According to DFT (r2SCAN), tetragonal Ta3W (P4/mmm, tetragonal) has a cell length a of 4.616 angstrom and a lattice parameter c of 3.265 angstrom. At the r²SCAN+rVV10 level, monoclinic MgCdSn4O6 (Cm, monoclinic) shows a calculated maximum gap around the Fermi energy of 1.517 eV and a calculated highest occupied to lowest unoccupied eigenvalue gap of 1.517 eV. According to r²SCAN+rVV10, V_{Se}^0 (site 4 of 5) in monoclinic NbW3S3Se5 (Pm, monoclinic) (24-atom cell) (remark: doubtful: the average over energy may be far from the value at the Fermi level itself, and can even change the other way) has an electronic density of states near the Fermi level (within about 0.4 eV) of 0.180 states/eV per atom. According to hybrid DFT (HSE06), tetragonal hafnium oxide (P4_2/nmc, tetragonal) has a calculated maximum gap around the Fermi energy of 6.335 eV and a calculated highest occupied to lowest unoccupied eigenvalue gap of 6.335 eV. Measurements on HfO2 (monoclinic, P21/c) find a band gap of 5.7 eV. At the WC level, L12 FePd3 shows an electronic density of states near the Fermi level (within about 0.4 eV) of 0.938 states/eV per atom, a spin polarisation near the Fermi level of -47.48 % and a maximum local spin moment of 3.462 Bohr magnetons. When it is measured, the ordered moment is 2.73 μB (AuCu3 type, for Fe, literature value, atomic order possibly incomplete). According to r²SCAN+rVV10, monoclinic iron(II) niobate (C2/m, monoclinic) has an average electron effective mass of 1.76 m₀. At the r²SCAN+SOC level, orthorhombic IrPdSi2 (Pmc2_1, orthorhombic) shows a formation enthalpy of -0.65 eV per atom. At the DFT (r2SCAN) level, Na_{Al} in NiAs-type aluminum arsenide (4.17% Na) shows an electronic density of states near the Fermi level (within about 0.4 eV) of 0.270 states/eV per atom. At the hybrid DFT (HSE06) level, rhombohedral Ti4NbMo3C4 (R3m, rhombohedral) shows an electronic density of states near the Fermi level (within about 0.4 eV) of 0.588 states/eV per atom. According to vdW-DF-cx, the tetragonal BeZnTe2 (110) surface (I-42d, tetragonal) (10.3 Å film) has an ionization potential (IP) of 5.34 eV. According to r²SCAN+rVV10, FeP4 (C2221) has a formation enthalpy of -0.35 eV per atom. At the WC level, orthorhombic ZrVCo (Imma, orthorhombic) shows a calculated band gap Eg of 0.00 eV. At the PBEsol+SOC level, U2MoWN8 (I4/mmm) shows a formation enthalpy of -0.53 eV per atom. At the optB88-vdW level, the tetragonal CrMn2Ni (110) surface (P4/mmm, tetragonal) (8.2 Å film) (remark: doubtful: it includes the strain energy of another functional's geometry) shows an E_surf of 2.36 J m-2. At the bond-order (force field) level, tetragonal Cd5Se4Te (I-4, tetragonal) shows a lowest optical-branch frequency at the BZ center (negative for an imaginary mode) of 66.38 cm-1. According to hybrid DFT (HSE06), P substituting for O (site 4 of 4) in YScTa2O8 (C2) (1 in 16) (remark: doubtful) has a calculated maximum gap around the Fermi energy of 1.537 eV. According to PBEsol+SOC, the cubic CrMnRuSb (110) surface (F-43m, cubic) (4.3 Å film) has a workfunction of 4.24 eV. According to hybrid DFT (HSE06), the orthorhombic LaTaN2O (010) surface (Pmc2_1, orthorhombic) (11.3 Å film) has an E_surf of 1.63 J m-2. At the hybrid DFT (HSE06) level, the cubic yttrium hexaboride (110) surface (Pm-3m, cubic) (14.4 Å film) shows a workfunction of 5.26 eV. As measured, YB6 (Pm-3m) has a work function of 2.2 eV. At the DFT (PBEsol) level, Se_{As} in a sheet of AsP3 (1 in 12) shows a net magnetic moment of the simulation cell (spin only) of 1 Bohr magnetons and a maximum local spin moment of 0.300 Bohr magnetons. At the r²SCAN+D3(BJ) level, ZnSe (R-3m) shows an atomic volume of 22.7 A^3/atom. In the lab, ZnSe (F-43m) shows a volume of 22.55 Å³/atom (diffraction). According to DFT (r2SCAN), N_{i}^0 in hexagonal HfZr2N3 (P-6m2, hexagonal) (48-atom cell, from the pure elements) has a defect formation energy of 2.80 eV. At the DFT (PBEsol) level, V_{Y}^0 in cubic Y3GaN (Pm-3m, cubic) (40-atom cell) shows an electronic density of states near the Fermi level (within about 0.4 eV) of 0.374 states/eV per atom. According to MS0, a neutral Au-on-Cr antisite in AuInCr4S8 (F-43m) (28-atom cell, from the pure elements) (remark: doubtful: it includes the strain energy of another functional's geometry) has a defect formation energy of 3.79 eV.